With rev-vdW-DF2, we obtain for InHfS$_{2}$ in P6$_{3}$/mmc an E$_{f}$ of -1.2 eV per atom. With r2SCAN meta-GGA, we obtain for BaCdTe$_{2}$ in P3m1 a r2SCAN high-frequency relative permittivity of 6.81. With r²SCAN+rVV10, we obtain for TlPO3 in Pnma a density of 5.91 g/cc, a formation energy ΔE$_{cp}$ relative to the most competing phases of 14 meV/atom and a cohesive energy of 4.89 eV per atom. Calculations on the (110) surface of Mg$_{2}$InGa$_{4}$ in I4/mmm with r2SCAN meta-GGA yield an electron work function of 3.8 eV. With r²SCAN+rVV10, we obtain for the (01-12) surface of NOF$_{3}$ in R3m a surface formation energy of 0.1 J m⁻². With DFT-LDA, we obtain for Pd$_{3}$Se$_{4}$ in C2/m a shear elastic modulus of 28 GPa and an elastic modulus of 77 GPa. Calculations on CaSn$_{4}$Te$_{5}$ in P4/nmm with HSE06 hybrid DFT yield a computed band-gap energy of 0.5 eV. With r2SCAN meta-GGA, we obtain for La$_{2}$C$_{3}$ in I-43d an average volume per atom of 17 Å³ per atom. Measurements on it find a volume of 17.14 Å³/atom (diffraction). Calculations on Al4SnTe4 in Pa-3 with HSEsol yield an average volume per atom of 29 Å³ per atom. Calculations on YSi$_{9}$O$_{2}$ in P-3m1 with r2SCAN meta-GGA yield a computed band-gap energy of 0.8 eV. With Boltzmann equation in r²SCAN, we obtain for SrZrTeO$_{6}$ in P312 a relative coherence contribution to the lattice thermal conductivity at 300 K (BTE, r2SCAN) of 2.97 %, a max/min LTC anisotropy at 300 K (DFT-r2SCAN + BTE) of 1.77, a lattice contribution to the thermal conductivity along the least conducting axis at 300 K, calculated by solving the BTE with the r²SCAN functional of 3.41 W m-1 K-1, a mean relative phonon linewidth at 300 K (BTE, r2SCAN) of 1.47 % and a mean phonon thermal conductivity at 300 K calculated with the r2SCAN functional of 5.2 W m-1 K-1. With r2SCAN meta-GGA, we obtain for the (131) surface of GdFeNi$_{4}$ in Cmmm an electron work function of 4.0 eV. With HSE06+D3, we obtain for zinc-blende AlP an E$_{f}$ of -0.7 eV per atom. In the lab, AlP (F-43m) shows a formation enthalpy of -164.5 kJ/mol, or -0.8525 eV/atom (298 K, relative to white phosphorus). With HSE06 hybrid DFT, we obtain for Al4Ge3O12 in C2/m (temperature: 300) a c-axis lattice thermal conductivity at 300 K from the Boltzmann transport equation with HSE06 of 16.97 W m-1 K-1. Calculations on the (001) surface of FeGa2Al in P-421m (no spin) with r2SCAN meta-GGA (remark: may be polar) yield a surface formation energy of 1.7 J m⁻². With r2SCAN meta-GGA, we obtain for Zn(OH)$_{2}$·H$_{2}$O in Cc a r2SCAN high-frequency relative permittivity of 2.52. With r²SCAN+rVV10, we obtain for the (311) surface of TaZn$_{2}$ in Fd-3m an electron work function of 4.4 eV. With r2SCAN meta-GGA, we obtain for Ag2ZnIn7 in I4/mmm a middle principal plasma frequency normalised by the highest of 0.91, a flat-surface solar absorptance of 16 %, a visible light transmittance of a film 10 nm thick of 15 %, a quasi-static Q$_{LSPR}$ (−ε$_{1}$/ε$_{2}$) at 633 nm of 1.38, a R at 633 nm of 82 % and a reflectance contrast between polarisations at 633 nm of 1 points. Calculations on YCrTeO6 in P-31c with Boltzmann equation in r²SCAN+U (remark: without scattering by spins) yield a lattice thermal conductivity anisotropy κ$_{max}$/κ$_{min}$ at 300 K (r2SCAN+U, BTE) of 1.48, a smallest eigenvalue of the κ$_{lat}$ tensor (r2SCAN+U, T = 300 K) of 9.50 W m-1 K-1 and an average lattice thermal conductivity at 300 K from the Boltzmann transport equation with r2SCAN+U of 12.60 W m-1 K-1. Calculations on the (111) surface of MgPdSn in F-43m with r2SCAN meta-GGA yield a surface formation energy of 0.9 J m⁻². Calculations on Ga2Si2O7 in P21/c with HSE06 hybrid DFT yield a magnetization M of 0.0 μ_B/atom. Calculations on NaAlSn5 in P1 (temperature: 900, carriers: holes, doping: 19) with r2SCAN meta-GGA yield a 1/τ$_{POP}$ (holes, pure crystal, 900 K) of 68.4 per ps, a DP constant for holes of 1.7 eV and an electronic relative permittivity ε$_{el}$ provided to AMSET of 16.5. With r2SCAN meta-GGA, we obtain for BeTaTe in Cmcm an E$_{f}$ of -0.3 eV per atom. Calculations on GaN with Slack's formula on r²SCAN's elastic constants yield a lattice thermal conductivity at 300 K from the Slack model of 43.2 W m-1 K-1. Measurements on it find a thermal conductivity of 2 W/(cm K), or 200 W/(m K) (approximate). With r²SCAN, quasi-harmonic to first order, we obtain for BeGa$_{2}$O$_{4}$ in I-42d a mean linear thermal expansion coefficient at 300 K from r2SCAN of 3.0 ×10⁻⁶ K⁻¹, a linear thermal expansivity α averaged from 300 K to 1000 K using the r2SCAN meta-GGA of 4.9 ×10⁻⁶ K⁻¹, a r2SCAN-calculated mean Grüneisen constant at 300 K of 0.47, a thermal pressure coefficient αK_T at 300 K calculated with r²SCAN of 1.30 MPa/K, a linear thermal expansion coefficient along the a axis at 300 K (r2SCAN) of 2.8 ×10⁻⁶ K⁻¹ and a r2SCAN lattice thermal expansion coefficient (1/b)(db/dT) at 300 K of 2.8 ×10⁻⁶ K⁻¹. With r2SCAN meta-GGA, we obtain for the (0001) surface of W15O42(PO4)2 in R-3 a valence band maximum below the vacuum level of 9.6 eV. With DD-RSH-CAM, we obtain for Be$_{6}$PN$_{3}$ in Ia-3 a computed band-gap energy of 2.4 eV. With DFT (PBEsol), we obtain for CuBeAuSiTe4 in #82 (temperature: 300) a κ$_{L}$ along the c axis at 300 K from the phonon BTE with PBEsol of 1.94 W m-1 K-1. Calculations on LiMgAlF$_{6}$ in P312 (temperature: 300, grain: 20) with r2SCAN meta-GGA yield a lattice contribution to the c-axis thermal conductivity at 300 K from Boltzmann transport theory at the r2SCAN level of 8.14 W m-1 K-1. Calculations on Zn$_{2}$VO$_{4}$ in Imma with r²SCAN+U yield an average volume per atom of 11 Å³ per atom. Calculations on Cu$_{5}$Si$_{3}$ in P6$_{3}$/mcm with r2SCAN meta-GGA yield an average volume per atom of 13 Å³ per atom. Calculations on Zr3Se4 in Cmmm with r²SCAN+rVV10 yield an E$_{f}$ of -1.5 eV per atom.